## SrMg3SiN4 (space group I41/a)
rVV10 results
volume: 12.8 Å³/atom
observed: volume = 12.40 Å³/atom (293 K, diffraction)

## Ag<sub>8</sub>GeS<sub>6</sub> (space group No. 33)
r2SCAN+D4 results
volume: 19.7 Å³/atom
observed: volume = 19.99 Å³/atom (diffraction)

## ScSI (space group No. 59)
AM05 results
remark: it relaxed far from the starting structure
volume: 44.8 Å³/atom

## antifluorite Li<sub>2</sub>Te (space group No. 225)
r2SCAN0 results
volume: 22.8 Å³/atom
observed: volume = 22.93 Å³/atom (diffraction)

## La<sub>5</sub>Ge<sub>3</sub> (lanthanum germanide) (space group No. 193)
HSE06 hybrid DFT results
volume: 30.7 Å³/atom

## L21 Ru<sub>2</sub>TiSn
PBE0 results
volume: 15.1 Å³/atom

## filled skutterudite CeFe4P12 (space group Im-3, No. 204)
r2SCAN, at 300 K with vibrations results
volume: 13.9 Å³/atom

## NaH<sub>3</sub>Se<sub>2</sub>O<sub>6</sub> (space group No. 14)
LAK results
volume: 11.9 Å³/atom

## orthorhombic PdSe<sub>2</sub>
GGA-PBE results
volume: 24.9 Å³/atom
observed: volume = 21.20 Å³/atom (diffraction)

## Na3MoO4Cl (space group P4/nmm)
GGA-PBE results
volume: 17.3 Å³/atom
observed: volume = 16.66 Å³/atom (296 K, diffraction)

## In<sub>2</sub>Te<sub>3</sub> (indium telluride) (space group No. 44)
RPBE results
volume: 42.0 Å³/atom
observed: In2Te3 (F-43m): volume = 35.18 Å³/atom (diffraction)

## beta-Ga<sub>2</sub>Se<sub>3</sub>
r2SCAN+D3 results
volume: 24.6 Å³/atom
observed: volume = 24.56 Å³/atom (diffraction)